Simulation summary

ordered Ge₀.₇₅Sn₀.₂₅O₂ (C2/m, no. 12) / HSE06@PBE / calculated bandgap 3.14 eV
In2CuSn (C2/m), at 1 GPa / DFT-PBEsol / calculated bandgap 0.00 eV
1T-HfSe₂ (P-3m1, no. 164), +1.5% shear strain between [11-20] and [0001] / B3PW91 (remark: doubtful: the step to a band edge, which was taken from another method's bands, may not hold here) / calculated bandgap 1.42 eV; vs lab value: unstrained HfSe2 (P-3m1): band gap 1.1 eV
Cd2STe (Cm), +3% biaxial strain in the (010) plane, other dimensions held / DFT-PBEsol / calculated bandgap 0.00 eV
Ni₂InSb (Immm, no. 71), at 8 GPa / rSCAN / calculated bandgap 0.00 eV
SnReSe₄ (P-3m1, no. 164) / r²SCAN+rVV10 / calculated bandgap 0.00 eV
ordered Ge₀.₅Si₀.₅O₂ (P2₁/c, no. 14) / PBE+D2 / calculated bandgap 3.19 eV
IrPtSi₂ (Pmn2₁, no. 31), on the lattice of IrNiSi2 / LAK / calculated bandgap 0.00 eV
Janus SnSSe, +2.4% biaxial strain in the (0001) plane, other dimensions held / PBEsol+D3(BJ) / calculated bandgap 0.39 eV; vs lab value: SnSSe (alloy, P-3m1): band gap 1.59 eV (nanostructure, diffuse reflectance)
PbFCl-type LaOCl, -1.5% biaxial strain in the (001) plane / AM05 / calculated bandgap 4.03 eV
ordered Mg₀.₇₅Zn₀.₂₅O (P4/mmm, no. 123) / optB88-vdW / calculated bandgap 2.68 eV
GeAsSe, sheet, +2% biaxial strain in its plane / DFT-PBEsol / calculated bandgap 1.74 eV